First-principles data

Mg2HgZn2S5 [I-4m2], under an applied pressure of 1.5 GPa
functional: r2SCAN
cell volume per atom: 21.5 Å^3/atom

cobalt disilicide [I4/mcm], under an applied pressure of 1.5 GPa
functional: PBEsol
cell volume per atom: 11.7 Å^3/atom
experiment: CoSi2 (Fm-3m) at ambient pressure: volume 12.87 Å³/atom (diffraction)